DFT results

Cd2SeTe (space group C222) (P-4m2 order) was studied in DFT (r2SCAN), where its volume per atom equals 32 A^3/atom. Within GFN1-xTB (tight binding), CGeSi14 (space group P-42m) is found to have a volume per atom of 20 A^3/atom. Within SevenNet-l3i5 (machine-learned potential), the scandium chloride Sc7Cl10 (space group C2/m) (-1.5% (001) biaxial strain) is found to have a volume per atom of 26 A^3/atom. Experimentally, unstrained Sc7Cl10 (C2/m) has a volume of 23.71 Å³/atom (diffraction). Na2Li3F5 (space group I4/mmm) (-1.5% biaxial strain in the (001) plane) was studied in DFT (PBEsol), where its volume per atom equals 10 A^3/atom.